GW (G0W0 from r2SCAN) gives the (1 1 1) face of antifluorite magnesium methanide (9.4 Å thick) a calculated smallest direct gap of 1.543 eV.
In experiments on BN (hexagonal (h-BN), P63/mmc), the smallest direct gap is 6.4 eV (film, 300 K, photocurrent spectroscopy). rev-vdW-DF2 gives h-boron nitride (P6₃/mmc, No. 194) a calculated smallest direct gap of 4.557 eV.
r²SCAN predicts that the (0 1 0) face of Zn₂Ca₃As₄ (C2/m, No. 12) (8.2 Å thick) (remark: doubtful: the gap is so narrow that the bands may be crossed or inverted) has a calculated smallest direct gap of 0.443 eV.
GGA-PBEsol predicts that the (100) surface of SnHg3S4 (I-42m) (15.0 Å film) has a calculated smallest direct gap of 0.446 eV.
r²SCAN gives the (0 0 1) face of Sr₃SeTe₂ (Immm, No. 71) (20.6 Å thick) a calculated smallest direct gap of 1.809 eV.
HSE gives ScGeBiTe₄ (R3m, No. 160) a calculated smallest direct gap of 1.120 eV.
r2SCAN+rVV10 predicts that the (1 1 0) face of AlCo₂Ta₂Sb (I4̄2d, No. 122) (10.2 Å thick) (remark: doubtful: the gap is so narrow that the bands may be crossed or inverted) has a calculated smallest direct gap of 0.063 eV.
TASK gives Sc5Ga2N7 (C2/m) a calculated smallest direct gap of 2.003 eV.
Experimentally, bulk SrRu2O6 (P-31m) has a band gap of 0.4 eV (single crystal, 10 K, Ru L3 RIXS). HISS predicts that the (10-11) surface of SrRu2O6 (P63/mcm) (4.1 Å film) has a calculated smallest direct gap of 0.750 eV.
HSE gives the (0 1 0) face of Ag₂CaBa₂S₄ (C2/m, No. 12) (6.1 Å thick) a calculated smallest direct gap of 0.543 eV.
Measurements on bulk LiAlSe2 (Pna21) find a band gap of 3.6 eV (powder, optical band gap). HSEsol predicts that the (1 1 0) face of lithium aluminum diselenide (LiAlSe₂) (I4̄2d, No. 122) (10.3 Å thick) has a calculated smallest direct gap of 3.603 eV.
GW (G0W0 from PBEsol) predicts that a 2D sheet of tellurium(VI) oxide (TeO₃) (C2/m, No. 12) (1-layer) has a calculated smallest direct gap of 6.445 eV.
When PbS0.5Se0.5 (alloy, Fm-3m) is measured, the band gap is 0.33 eV (300 K). HSE gives Pb₂SSe (I4₁/amd, No. 141) a calculated smallest direct gap of 0.796 eV.
HSE gives InScO3 (R3m) a calculated smallest direct gap of 3.782 eV.
HISS predicts that Fr₂Se₃ (Cmc2₁, No. 36) has a calculated smallest direct gap of 2.148 eV.
HISS+SOC gives a 2D sheet of ZrTl₂Br₆ (R3̄, No. 148) (1-layer) a calculated smallest direct gap of 4.134 eV.